Computed values

## cubic Rb2Te
GW (G₀W₀@PBE) results
calculated energy band gap: 3.4 eV
observed: Rb2Te (phase not stated): band gap = 3.3 eV

## trigonal Ni3Co4Fe [P3m1]
PBEsol results
calculated energy band gap: 0.0 eV

## tetragonal AlYN2 [P4/mmm]
rVV10 results
remark: doubtful: the gap is so narrow that the bands may be crossed or inverted
calculated energy band gap: 0.1 eV

## monoclinic Ta3SbN4O4 [Cm]
WC results
calculated energy band gap: 2.2 eV

## orthorhombic PbZrSr2O6 [Pmm2]
PBEsol results
calculated energy band gap: 1.0 eV

## orthorhombic SnCs2Br3I3 [Fmm2]
HSE06@PBE results
calculated energy band gap: 1.3 eV
observed: SnCs2Br3I3 (cubic, Fm-3m): band gap = 1.43 eV

## wurtzite ZnSe, (0001)-plane biaxial strain: +1%
GLLB-SC results
calculated energy band gap: 2.4 eV
observed: ZnSe (P63mc): band gap = 2.87 eV (at 15 K, by transmission spectroscopy, on a single crystal)

## beta-Si3N4 [P63/m], -0.5% biaxial strain in the (10-10) plane
PBE0@PBE results
calculated energy band gap: 6.6 eV
observed: unstrained Si3N4 (amorphous): band gap = 5.0 eV (approximate value)

## zinc-blende CdS [F-43m], -1% biaxial strain in the (110) plane
GW (G₀W₀@PBE) results
calculated energy band gap: 1.9 eV
observed: unstrained CdS (sphalerite, F-43m): band gap = 2.42 eV (298 K)

## orthorhombic Cu3Ni [Cmmm]
AM05 results
calculated energy band gap: 0.0 eV
observed: Cu0.75Ni0.25 (alloy, Fm-3m): band gap = 0 eV (metallic, no gap)

## 6H-ZnS, initial structure: P63mc, variant 1
r²SCAN results
calculated energy band gap: 2.8 eV
observed: band gap = 3.84 eV (6H)

## trigonal Sn2CdTe3 [P-3m1], using the CdGe2Te3 cell parameters
r²SCAN results
calculated energy band gap: 0.0 eV

## monoclinic GeC3O8 [C2], +1% uniaxial strain parallel to [100]
r²SCAN results
calculated energy band gap: 5.0 eV

## tetragonal Pt2SrAs2 [P4/nmm], +1.5% [100] uniaxial strain, lateral dimensions fixed
PBE results
calculated energy band gap: 0.0 eV
observed: unstrained Pt2SrAs2 (CaBe2Ge2 type, P4/nmm): band gap = 0 eV (a metal, no gap)

## TaVMo2O11 [R3m], on the lattice of TaNbMo2O11
PBE+D3(BJ) results
calculated energy band gap: 1.3 eV

## Sn2ZrTiO6 [P4/mmm]
PBE0 results
calculated energy band gap: 2.9 eV

## orthorhombic BaTeF6 [Fdd2], +2% uniaxial strain parallel to [010]
GLLB-SC results
calculated energy band gap: 8.3 eV

## ZrTl [P4/nmm]
PBE results
calculated energy band gap: 0.0 eV

## monoclinic Bi2In2Ni3 [C2/m], (010)-plane biaxial strain: -1.2%
PBEsol results
calculated energy band gap: 0.0 eV

## cubic VC [Fm-3m], using the TaC cell parameters
vdW-DF-cx results
calculated energy band gap: 0.0 eV
observed: unstrained VC (NaCl type, Fm-3m): band gap = 0 eV (a metal, no gap)

## orthorhombic GaB2N3 [Imm2], (001)-plane biaxial strain: +1.6%
GW (G₀W₀@PBEsol) results
calculated energy band gap: 4.4 eV

## monoclinic ordered W0.5Mo0.5O2 [Cm], pressure: 3 GPa
HSE06@PBE results
calculated energy band gap: 1.6 eV

## tetragonal HfAl2PbO6 [P4/mmm]
HSE06@PBE results
calculated energy band gap: 3.5 eV

## trigonal Ag6TeSe5 [P3m1], under biaxial strain of -4.5% in the (0001) plane, other dimensions fixed
PBE results
calculated energy band gap: 0.0 eV